Ba(IO3)2·H2O (C2/c): theory against experiment

### Formation energy
| source | value | notes |
|---|---|---|
| r2SCAN meta-GGA | -1.115 eV/atom | calculated |
| DFT (PBEsol) | -1.12 eV/atom | calculated |
| DFT-LDA | -1.328 eV/atom | calculated |
| PBE0 | -1.015 eV/atom | calculated |
| rVV10 | -1.169 eV/atom | calculated |
| DFT (PBE) | -1.036 eV/atom | calculated |
| HSE06 hybrid DFT | -1.007 eV/atom | calculated |
| r2SCAN+D4 | -1.152 eV/atom | calculated |
| optB88-vdW | -1.181 eV/atom | calculated |
| PBE+D3 | -1.106 eV/atom | calculated |
| revPBE+D3 | -1.041 eV/atom | calculated |
| HSE06+D3 | -1.079 eV/atom | calculated |
| HSE06, corrected for spin-orbit coupling | -0.996 eV/atom | calculated |
| r2SCAN+rVV10, corrected for spin-orbit coupling | -1.159 eV/atom | calculated |
| lab | -1337 kJ/mol for Ba(IO3)2(H2O), or -1.155 eV/atom | formation enthalpy, monoclinic, 298 K |
| lab | -316 kcal/mol for Ba(IO3)2(H2O), or -1.142 eV/atom | formation enthalpy, 298 K |
| lab | -1296 kJ/mol for Ba(IO3)2(H2O), or -1.119 eV/atom | formation enthalpy, monoclinic |

### Volume
| source | value | notes |
|---|---|---|
| PBE+D3 | 15.04 Å³/atom | calculated |
| DFT (PBE) | 15.91 Å³/atom | calculated |
| DFT (PBEsol) | 14.56 Å³/atom | calculated |
| r2SCAN0 | 14.8 Å³/atom | calculated |
| DFT-LDA | 13.57 Å³/atom | calculated |
| r2SCAN+rVV10 | 14.5 Å³/atom | calculated |
| r2SCAN meta-GGA | 14.99 Å³/atom | calculated |
| HSE06 hybrid DFT | 15.4 Å³/atom | calculated |
| optB86b-vdW | 14.69 Å³/atom | calculated |
| BEEF-vdW | 16.45 Å³/atom | calculated |
| r2SCANh | 14.91 Å³/atom | calculated |
| PBE0 | 15.35 Å³/atom | calculated |
| r2SCAN+D4 | 14.71 Å³/atom | calculated |
| revTPSS | 15.11 Å³/atom | calculated |
| lab | 14.91 Å³/atom | diffraction |

### Density
| source | value | notes |
|---|---|---|
| r2SCAN meta-GGA | 4.66 g/cm³ | calculated |
| r2SCAN+rVV10 | 4.82 g/cm³ | calculated |
| lab | 4.657 g/cm³ | - |
| lab | 4.66 g/cm³ | monoclinic |